First-principles data

At the r2SCAN level, MgZn2-type CeOs2 shows a calculated density of 15.81 g cm⁻³, an E_compound − E_competing phases of -109 meV/atom, a crystal binding energy relative to isolated atoms of 6.98 eV/atom and a density of states at the Fermi energy of 1.04 per eV per atom. At the r2SCAN level, FeCuSb (space group P4/nmm) shows a calculated density of 8.37 g cm⁻³, an E_compound − E_competing phases of 45 meV/atom, a crystal binding energy relative to isolated atoms of 3.66 eV/atom and a density of states at the Fermi energy of 0.38 per eV per atom. According to HSE06+D3, Ag3InGa2Se6 (space group I-4) has a calculated smallest direct band-gap energy Eg,dir of 1.34 eV, a calculated fundamental gap including spin–orbit effects of 1.28 eV, a calculated density of 5.84 g cm⁻³ and an E_compound − E_competing phases of 1 meV/atom. At the r2SCAN level, orthorhombic Rb2MnO4 (001) (space group Pnma) (remark: on (001), nearest to O) shows an activation barrier Ea for H2(ads) dissociation calculated with the r2SCAN functional of 0.82 eV, a r²SCAN barrier height Eb for dissociative chemisorption of gaseous H2 of 0.758 eV and a r²SCAN transition state energy for dissociative chemisorption of H2 of 0.76 eV. According to a hydrogen-like model (on r2SCAN's band mass), an indium substitutional on beryllium in monoclinic BeGeAsP (space group Cc) (remark: a hydrogen-like estimate) has an EC − ED (HSE06) of 0.04 eV and a HSE06-calculated depth ΔE of the deepest defect level from the closer of Ec and Ev of 0.04 eV. At the r2SCAN level, a neutral Ga vacancy in CaGaN (space group P4/nmm) (Ga-rich) shows an E_form of 2.68 eV. According to r2SCAN, Sb as a dilute alloying solute in triclinic Zr7N8 (space group P-1) has an antimony heat of solution of 3.97 eV, a heat of solution of antimony at its solubility limit of 3.97 eV and a volume change per Sb solute atom of 5.6 Å3. At the an optimally tuned hybrid with spin-orbit coupling level, InIBr (space group C2) shows a calculated Eg of 3.56 eV. According to PBEsol, cubic TaMn (space group Pm-3m) has a modulus of rigidity (G) of 117 GPa and an elastic modulus of 306 GPa. At the r2SCAN+rVV10 level, orthorhombic SnSe (space group Pnma) shows a mean atomic volume of 27.2 Å³ per atom. When SnSe (Fm-3m) is measured, the volume is 27.27 Å³/atom (diffraction). According to HSE06, tetragonal ZnAs2 (space group P43212) has a formation energy of -0.22 eV/atom. As measured, ZnAs2 (P21/c) has a formation enthalpy of -7.6 kcal/mol (298 K). According to r2SCAN+rVV10, orthorhombic Th3GeTe2 (space group Fddd) has a specific surface energy of the easiest face in its most favourable termination of 0.83 J/m^2 and a work function Φ for the most stable facet and termination of 3.32 eV. According to r2SCAN, monoclinic CuAlTeSe (space group Cc) has an electronic contribution to the dielectric constant from r2SCAN of 7.87. According to HSE06, rhombohedral Ba2BiNbO6 (space group R-3) has a calculated smallest direct band-gap energy Eg,dir of 3.19 eV and a calculated fundamental gap including spin–orbit effects of 2.74 eV. When Ba2BiNbO6 (double perovskite, R-3) is measured, the smallest direct gap is 3.24 eV (film, UV-vis transmission and reflection) and the band gap is 2.8 eV (film, 300 K, UV-vis-NIR absorption). At the r2SCAN+rVV10 level, cubic LiSn3 (space group Pm-3m) shows a magnetization M of 0.00 μB/atom. According to r2SCAN+rVV10, tetragonal In2BiP (space group I-42d) has a modulus of rigidity (G) of 24 GPa and an elastic modulus of 62 GPa.